Calculated properties

Within DFT-LDA, a (10-10) film of PtCrSb2 (about 7 Å thick, with P for the outermost Sb) is found to have a calculated E_gap of 0.00 eV. Within r²SCAN, the (1 0 0) face of V-Ir compound VIr₃ (space group I4/mmm) (film 5.7 angstroms in thickness) is found to have a calculated E_gap of 0.00 eV. the Au-Al-Sn compound Au₂AlSn (space group P6̄m2) was studied in DFT-LDA, where its calculated E_gap equals 0.00 eV. Within GGA-PBEsol, Hf4ZrTiN4 (space group Pm) is found to have a calculated E_gap of 0.00 eV. Within rVV10, a film with its surfaces parallel to the (001) planes of ScLuO₃ (scandium lutetium oxide) (~12 Å thick, indexed on the ordered crystal's axes, outermost O replaced by Se) is found to have a calculated E_gap of 0.47 eV. Within HSE06@PBE, GaAl₅SbAs₅ (space group Pm) is found to have a calculated E_gap of 1.47 eV. Ti₂Te₂P (space group R3̄m) was studied in optB88-vdW, where its calculated E_gap equals 0.00 eV. When Ti2Te2P (R-3m) is measured, the band gap is 0 eV (rhombohedral tetradymite type, metallic, no gap). Within r²SCAN, ZrTaVSi₆ (zirconium tantalum vanadium silicide) (space group P2) is found to have a calculated E_gap of 0.00 eV. Within HSE06@PBE, a zirconium(IV) sulfide(0 0 1) slab (space group P2₁/c) (film 12.4 angstroms in thickness) is found to have a calculated E_gap of 2.02 eV. Experimentally, bulk ZrS2 (phase not stated) has a band gap of 1.68 eV (single crystal, 298 K, indirect, E perpendicular to c, optical transmission). Within GGA-PBEsol, the Ba-Sr compound Ba₃Sr (space group Fm3̄m) is found to have a calculated E_gap of 0.00 eV. Within HSE, Ge2SSe (space group P21/m) is found to have a calculated E_gap of 1.46 eV. When Ge2SSe (alloy, Pnma) is measured, the band gap is 1.38 eV (polarised absorption and photoreflectance). Within HSE03, Ba₂HfPbO₆ (barium hafnium lead oxide) (space group P4/mmm) is found to have a calculated E_gap of 1.03 eV. AlGaMgO₄ (aluminum gallium magnesium oxide) (space group Imma) was studied in GGA-PBEsol, where its calculated E_gap equals 3.91 eV. LiScS2 (space group R-3m) was studied in GGA-PBE, where its calculated E_gap equals 1.51 eV. Within HSE06@PBE, a zinc tin trioxide(0 0 1) slab (space group C2/m) (film 17.6 angstroms in thickness) is found to have a calculated E_gap of 3.00 eV. In the lab, bulk ZnSnO3 (R-3) shows a band gap of 3.7 eV (powder, optical absorption). The (1 1 0) face of YAl₂N₃ (yttrium aluminum nitride) (space group Cmc2₁) (film 5.0 angstroms in thickness) was studied in GGA-PBEsol, where its calculated E_gap equals 1.76 eV.